First-principles data

When NbMoIr2Co4 (space group Pm, No. 6) (1:1 superlattice) is calculated with BEEF-vdW, the atomic volume is 13.0 Å³ per atom.
When Mg2RuAg (space group P4/mmm, No. 123) is calculated with PET-OMAD-S (machine-learned potential), the atomic volume is 15.8 Å³ per atom.
When HfAuGeSi (space group P4/nmm, No. 129) is calculated with r²SCAN, the atomic volume is 17.3 Å³ per atom.
We ran SevenNet-l3i5 (machine-learned potential) on Pt2NiGa (space group I4/mmm, No. 139) and found that its atomic volume is 14.3 Å³ per atom.
When NaLiPbGeBr6 (space group R3, No. 146) is calculated with GAM, the atomic volume is 34.8 Å³ per atom.
We ran r²SCAN on IrIn2Sn2 (space group P4/nbm, No. 125) (2:2 superlattice) and found that its atomic volume is 24.0 Å³ per atom.
When Sr4BiSbBr2 (space group P2_1/m, No. 11) (2:2 superlattice) is calculated with r²SCAN, the atomic volume is 37.5 Å³ per atom.
When GaPO4 (space group I-4, No. 82) is calculated with HSE06, the atomic volume is 15.4 Å³ per atom. As measured, GaPO4 (P3121) has a volume of 12.74 Å³/atom (293 K, diffraction).
We ran PET-MAD-S 1.6 (machine-learned potential) on Nb2V2Pt (space group P2/m) (1 + 1 superlattice) and found that its atomic volume is 15.6 Å³ per atom.
We ran LDA on MnPtNi6 (space group P4/mmm) (2 + 2 superlattice) and found that its atomic volume is 10.8 Å³ per atom.
When Sc4Fe4Si3Ge (space group Pm, No. 6) is calculated with PET-OMat-S (machine-learned potential), the atomic volume is 14.9 Å³ per atom.
When CaMg2S3 (space group P-3m1, No. 164) is calculated with SCAN, the atomic volume is 19.2 Å³ per atom.
We ran r²SCAN on CaC2-type BaO2 (remark: doubtful: two programs disagree under PBEsol) and found that its atomic volume is 16.6 Å³ per atom. Measurements on BaO2 (I4/mmm) find a volume of 16.33 Å³/atom (diffraction).
When MoCo3Ni4 (space group I4/mmm, No. 139) is calculated with PET-OMat-S (machine-learned potential), the atomic volume is 11.3 Å³ per atom.
We ran MEAM (force field) on L10 CoNi (space group P4/mmm) (1 + 1 superlattice) and found that its atomic volume is 11.0 Å³ per atom.
When TiAg3 (space group Pmmn) is calculated with r²SCAN, the atomic volume is 16.9 Å³ per atom.